SOGGA predicts that wurtzite cadmium oxide (-1% [1-100] uniaxial strain) has an energy relative to the unstrained cell of 0.209 meV/atom and a uniaxial stress, positive in tension of -0.399 GPa.

r2SCAN meta-GGA gives CuSnO<sub>2</sub> [P6<sub>3</sub>/mmc, no. 194] an energy of formation of -0.70 eV per atom.

DFT-LDA gives ordered Sn<sub>0.125</sub>Ge<sub>0.25</sub>Si<sub>0.625</sub> [Pmm2, no. 25] a volume of 22.1 Å³ per atom.

PET-OMat-S (machine-learned potential) predicts that Zr<sub>4</sub>CSb<sub>2</sub>P [P-3m1, no. 164] has a lowest optical phonon at the zone centre (negative if imaginary) of 85.71 cm⁻¹.

r2SCAN meta-GGA predicts that Bi<sub>2</sub>AsSe<sub>2</sub> [C2/m, no. 12] has a density of 7.518 g/cm³, a mean distance to the nearest neighbour of 2.658 Å, a lattice constant a of 11.27 Å, a lattice constant b of 4.158 Å, a lattice constant c of 13.29 Å and a β of the conventional cell of 112.6 °.

DFT (PBEsol) gives GaAl4As2Sb3 [I-4m2] a transverse speed of sound in a polycrystal of 2.727 km/s and an elastic Debye temperature of 302.5 K.

r²SCAN+D3(BJ)-ATM gives Cs<sub>2</sub>TaOBrCl<sub>4</sub> [I4mm, no. 107] an energy of formation of -2.18 eV per atom.

DFT (PBEsol) gives ordered LaNiAs<sub>0.5</sub>Sb<sub>0.25</sub>P<sub>0.25</sub> [Imm2, no. 44] a volume of 20.3 Å³ per atom.

PET-MAD-S 1.6+D3(BJ) (machine-learned potential) gives BeGaAlTe<sub>4</sub> [I-4, no. 82] (biaxial ε<sub>∥</sub> = +0.8%, (001) plane) a lowest optical phonon at the zone centre (negative if imaginary) of 74.05 cm⁻¹.

r2SCAN meta-GGA predicts that Zr3SSeTe4 [P3m1] (-2% biaxial strain in the (0001) plane) has a density of states within about 0.2 eV of the Fermi level of 0.202 states/eV per atom.

r²SCAN+D3(BJ) gives BaLaSi<sub>2</sub>Ge<sub>2</sub> [P-3m1, no. 164] (remark: doubtful: it includes the strain energy of another functional's geometry) an energy of formation of -0.59 eV per atom.

DFT-LDA predicts that Sr<sub>2</sub>CaGaN<sub>3</sub> [P4/mmm, no. 123] (applied [110]–[001] shear of +5.4%) has a lowest optical phonon at the zone centre (negative if imaginary) of 64.82 cm⁻¹.

GW (G0W0@HSE06) predicts that Ga<sub>2</sub>BP<sub>3</sub> [P3m1, no. 156] (-1.2% [0001] uniaxial strain) has a computed band gap of 1.85 eV.

r2SCAN meta-GGA predicts that Ag<sub>4</sub>AuSn [C2, no. 5] (-1.2% [001] uniaxial strain) has a volume of 18.2 Å³ per atom.

DFT (PBEsol) predicts that ordered Mg<sub>0.2</sub>Zn<sub>0.8</sub>Se<sub>0.2</sub>Te<sub>0.8</sub> [Imm2, no. 44] has a transverse speed of sound in a polycrystal of 1.977 km/s and an elastic Debye temperature of 217.7 K.

r2SCAN meta-GGA gives Ge<sub>2</sub>SiC [P-4m2, no. 115] (at p = 6 GPa) a volume of 15.6 Å³ per atom.

GW (G0W0@PBE) gives thortveitite-type scandium pyrogermanate a computed band gap of 6.60 eV.

r2SCAN meta-GGA gives lithium iodate [P6<sub>3</sub>, no. 173] (at p = 2.5 GPa) a lattice constant a of 5.389 Å, a lattice constant c of 4.944 Å, a density of 4.857 g/cm³, a mean distance to the nearest neighbour of 1.859 Å, a shortest distance from O to its first shell of neighbours of 1.814 Å and a longest distance from O to its first shell of neighbours of 2.084 Å. When LiIO3 (α, P63) at ambient pressure is measured, a = 5.481, c = 5.171 Å (single crystal). When LiIO3 (α, hexagonal, P63) at ambient pressure is measured, the density is 4.5 g/cm³ (293 K).

DFT-LDA gives wurtz-stannite MgCu<sub>2</sub>SiS<sub>4</sub> (biaxial ε<sub>∥</sub> = +0.5%, (001) plane) a volume of 18.0 Å³ per atom. As measured, unstrained MgCu2SiS4 (Pmn21) has a volume of 18.83 Å³/atom (293 K, diffraction).

DFT (PBEsol) predicts that BaMgGaSn<sub>2</sub> [I-4m2, no. 119] has a volume of 27.7 Å³ per atom.

DFT (PBEsol) predicts that TaNi<sub>2</sub>Si<sub>2</sub> [I4/mmm, no. 139] has a density of states within about 0.2 eV of the Fermi level of 0.489 states/eV per atom.

r2SCAN meta-GGA gives NiRh<sub>2</sub>Ga<sub>3</sub> [P4/mmm, no. 123] a density of states within about 0.2 eV of the Fermi level of 0.456 states/eV per atom, a Drude plasma energy (mean over directions) of 4.921 eV, a Drude plasma energy (in the basal plane) of 5.250 eV, a Drude plasma energy (along c) of 4.185 eV, a resistivity times mean free path, ρλ (mean over directions) of 12.79 10⁻¹⁶ Ω m² and a resistivity times mean free path, ρλ (in the basal plane) of 11.64 10⁻¹⁶ Ω m².

r²SCAN+rVV10 gives platinum digermanide [Fm-3m, no. 225] a density of states within about 0.2 eV of the Fermi level of 0.397 states/eV per atom, a mean Fermi velocity of 7.592 10⁵ m/s, a Drude plasma energy (mean over directions) of 6.234 eV and a resistivity times mean free path, ρλ (mean over directions) of 11.51 10⁻¹⁶ Ω m².

PBEsol+D3(BJ) gives KNaSe [F-43m] an energy of mixing from Na2Se and K2Se in the Fm-3m structure of 49.15 meV/atom.